1. Ge2Sb2Te5 in Cm, (010) surface, 9.0 Å film: r2SCAN meta-GGA workfunction 4.77 eV; vs lab value: Ge2Sb2Te5 (metastable rock salt, Fm-3m): work function = 5.1 eV (film, (111) face, laser photoemission)